Simulation summary

compound & symmetry & system & functional & remark & result & lab value \\
\hline
BLaRh$_3$ & Pm-3m & [001] axis strained uniaxially by +2.25% & r2SCAN meta-GGA & - & mean atomic volume 15.6 A^3/atom & unstrained BLaRh3 (Pm-3m): volume 15.42 Å³/atom (diffraction) \\
SrGa2 & P6/mmm & - & DFT (PBEsol) & - & electronic DOS in a window of about ±0.2 eV centered on the Fermi energy 0.453 states/eV per atom; avg. Fermi velocity v$_F$ 5.285 10⁵ m/s; G$_{Hill}$ 34.31 GPa; E$_{VRH}$ 82.74 GPa; elastic modulus C$_{11}$ 113.7 GPa; elastic modulus C$_{12}$ 27.78 GPa & - \\
ordered AlSe$_{0.5}$S$_{0.5}$ & Cm & - & PET-OMat-S+D3(BJ) (machine-learned potential) & without LO-TO splitting & highest optical phonon frequency at Γ 477 cm⁻¹ & - \\
GaMo$_4$Se$_8$ & F-43m & (111)-plane biaxial strain: +0.5% & DFT (PBEsol) & doubtful: the cells may differ in a second way, such as a distortion that only some of them made, so their differences needn't come from the stated change & mean atomic volume 19.9 A^3/atom & unstrained GaMo4Se8 (F-43m): volume 20.17 Å³/atom (diffraction) \\
ordered InSe$_{0.5}$S$_{0.5}$ & P-6m2 & - & optB88-vdW & - & m$_e$* 0.09 m_e & - \\
ClFSr & P6$_3$/mmc & - & SevenNet-l3i5 (machine-learned potential) & without LO-TO splitting & highest optical phonon frequency at Γ 288 cm⁻¹ & - \\
B$_2$MnW & Amm2 & - & revPBE & - & electronic DOS in a window of about ±0.2 eV centered on the Fermi energy 0.408 states/eV per atom; avg. Fermi velocity v$_F$ 4.210 10⁵ m/s; degree of spin polarisation around E$_F$ -9.57 %; maximum spin magnetic moment on a single atom 1.965 μB & - \\
InLiO$_2$ & P-6m2 & - & DFT (PBE) & - & m$_e$* 0.16 m_e & - \\
SrHg2PAs & P4mm & - & TPSS & doubtful: it includes the strain energy of another functional's geometry & ΔH$_f$ -0.28 eV per atom & - \\
Ti3Nb2N5 & R-3m & +3.6% shear strain between [11-20] and [0001] & MACE-MPA-0 (machine-learned potential) & - & elastic strain energy 8.022 meV atom⁻¹; shearing stress (τ) 7.109 GPa & - \\
Heusler Fe$_2$SnTi & Fm-3m & -1.5% equibiaxial strain in (001), other strain components zero & DFT (PBEsol) & - & computed energy gap 0.00 eV & - \\
Se$_2$Te$_2$TiW & P-6m2 & - & PBE+D3(BJ) & - & mean atomic volume 22.3 A^3/atom & - \\
CdMnS$_2$ & Cm & [010] axis strained uniaxially by -2.4% & DFT (PBEsol) & - & longest S–X distance (X = first-shell neighbor) 2.518 angstrom; mean transverse normal strain 0.880 % & - \\
Al8AsP3Sb4 & R3m & - & PBE0@PBE & - & computed energy gap 1.72 eV & - \\
wurtzite GaSb & - & uniaxial ε_[11-20] = -1.5%, ε$_⊥$ = 0 & DFT (PBEsol) & doubtful: the gap is so narrow that the bands may be crossed or inverted & computed energy gap 0.03 eV & GaSb (P63mc): band gap 0.84 eV (nanostructure, monochromated valence EELS onset) \\
ZnZr$_2$ & I4/mmm & lattice parameters set to AuZr$_2$ values & DFT-LDA & - & computed energy gap 0.00 eV & - \\
CsCl-type AlPt & - & +1.5% equibiaxial strain in (001), other strain components zero & PET-OMAD-S (machine-learned potential) & - & lowest Γ-point phonon frequency excluding acoustic modes (imaginary reported as negative) 204.0 cm⁻¹ & - \\
O$_4$TiV & Cmmm & (100)-plane biaxial strain: +0.75% & PET-OMat-S (machine-learned potential) & - & mean atomic volume 10.6 A^3/atom & - \\
Si2GeO6 & C2 & +1.5% biaxial strain in the (001) plane & rigid-ion Morse (force field) & - & mean atomic volume 14.1 A^3/atom & - \\
SSn & P6$_3$mc & lattice parameters set to PbS values & rev-vdW-DF2 & without LO-TO splitting & highest optical phonon frequency at Γ 235 cm⁻¹ & - \\
Ge$_2$N$_2$O & Cmc2$_1$ & (001)-plane biaxial strain: -1.6% & PET-OMat-S (machine-learned potential) & - & elastic strain energy 3.130 meV atom⁻¹; average in-plane normal stress (+ tensile, − compressive) -2.586 GPa & - \\
ZrS2 & - & sheet, +2% biaxial strain in its plane & DFT (PBEsol) & - & elastic strain energy 8.258 meV atom⁻¹; mean in-plane 2D stress (positive = tensile) 1.718 N/m & - \\
Cl$_2$N$_2$Pb$_2$Si & C2/m & - & rVV10 & - & cell parameter a 11.11 angstrom; lattice parameter b 3.947 angstrom; lattice parameter c 7.358 angstrom; crystal density 5.757 g/cm3; average nearest-neighbor distance 2.256 angstrom; lattice parameter β (conventional cell) 104.5 ° & - \\
MgPt & P213 & -1% biaxial strain in the (001) plane & SCAN & - & electronic DOS in a window of about ±0.2 eV centered on the Fermi energy 0.381 states/eV per atom & - \\
CdO$_6$Sn$_2$Zn & R3 & (0001)-plane biaxial strain: +1% & DFT (PBEsol) & - & cell parameter a 5.469 angstrom; lattice parameter c 14.27 angstrom; crystal density 6.890 g/cm3; average nearest-neighbor distance 2.074 angstrom; minimum first-shell coordination distance d$_{min}$ of O 2.053 angstrom; longest O–X distance (X = first-shell neighbor) 2.307 angstrom & - \\
GeMg$_2$O$_6$Ti & R3 & - & r2SCAN+rVV10 & - & m$_e$* 1.54 m_e & - \\
HfN$_5$Nb$_2$Zr$_2$ & Cm & uniaxial ε_[010] = +3%, ε$_⊥$ = 0 & DFT (PBEsol) & - & average nearest-neighbor distance 2.197 angstrom; minimum first-shell coordination distance d$_{min}$ of Hf 2.159 angstrom; longest Hf–X distance (X = first-shell neighbor) 2.294 angstrom & - \\
MnPtAs & F-43m & on the lattice of MnPtSb & DFT (PBE) & - & electronic DOS in a window of about ±0.2 eV centered on the Fermi energy 0.343 states/eV per atom; avg. Fermi velocity v$_F$ 5.976 10⁵ m/s; degree of spin polarisation around E$_F$ 49.10 %; maximum spin magnetic moment on a single atom 3.977 μB; direction-averaged Drude plasma frequency 4.067 eV; mean ρ$_0$ × λ over crystal directions 18.32 10⁻¹⁶ Ω m² & - \\
HfS$_2$Se$_2$Ti & - & 2D slab, isotropic in-plane strain of -1.6% & HSE03 & - & CBM depth below vacuum 5.32 eV & - \\
O$_4$SiTi & F-43m & - & PBE0 & - & computed direct band gap 6.883 eV & - \\
Mo$_3$NiTi$_2$ & P3m1 & - & LAK & - & computed energy gap 0.00 eV & - \\
BiCrS2Br2 & Pmm2 & +3.6% uniaxial strain along [010] & rev-vdW-DF2 & - & mean atomic volume 26.8 A^3/atom & - \\